When Nb9C8S2 [R-3m] is calculated with DFT (PBE), the volume is 13.2 Å3/atom. We ran r2SCAN+rVV10 on LuBiCl6 [Amm2] and found that its volume is 23.9 Å3/atom. When MgRhSi [P4/nmm, tetragonal] is calculated with r2SCAN meta-GGA, the volume is 16.3 Å3/atom. When CuZr<sub>2</sub>S<sub>4</sub> [Fd-3m, cubic] is calculated with r2SCAN+rVV10, the volume is 19.9 Å3/atom. When Zr2Cu3Be14 [R3m] is calculated with r2SCAN meta-GGA, the volume is 10.0 Å3/atom. We ran r2SCAN+U on LiVF3 [Pmn21] and found that its volume is 11.3 Å3/atom. When K<sub>2</sub>Ni<sub>3</sub>S<sub>2</sub> [R-3m, rhombohedral] is calculated with r2SCAN meta-GGA, the volume is 23.5 Å3/atom. We ran r2SCAN+rVV10 on VS [P6<sub>3</sub>/mmc, hexagonal] and found that its volume is 15.5 Å3/atom. Experimentally, VS (P63/mmc) has a volume of 14.21 Å³/atom (diffraction). When GdMnSi [P4/nmm] is calculated with r2SCAN meta-GGA, the volume is 19.6 Å3/atom. We ran r2SCAN+rVV10 on Fe(OH)<sub>2</sub>Cl·H<sub>2</sub>O [P1, triclinic] and found that its volume is 9.7 Å3/atom. When NaAlH<sub>4</sub> [P2<sub>1</sub>/c, monoclinic] is calculated with HSE06 hybrid DFT, the volume is 10.1 Å3/atom. As measured, NaAlH4 (I41/a) has a volume of 11.92 Å³/atom (diffraction). We ran r2SCAN+U on LiU<sub>2</sub>O<sub>6</sub> [R3, rhombohedral] and found that its volume is 14.1 Å3/atom. When CuZn<sub>2</sub>AlSe<sub>4</sub> [I-42m, tetragonal] is calculated with r2SCAN meta-GGA, the volume is 22.2 Å3/atom. We ran r2SCAN meta-GGA on ScAuSb [P6<sub>3</sub>/mmc, hexagonal] and found that its volume is 22.5 Å3/atom. When LiSc2Mg3Pt2 [P-4m2] is calculated with r2SCAN meta-GGA, the volume is 17.7 Å3/atom. We ran r2SCAN meta-GGA on CaNiAsH [P4/nmm, tetragonal] and found that its volume is 15.0 Å3/atom.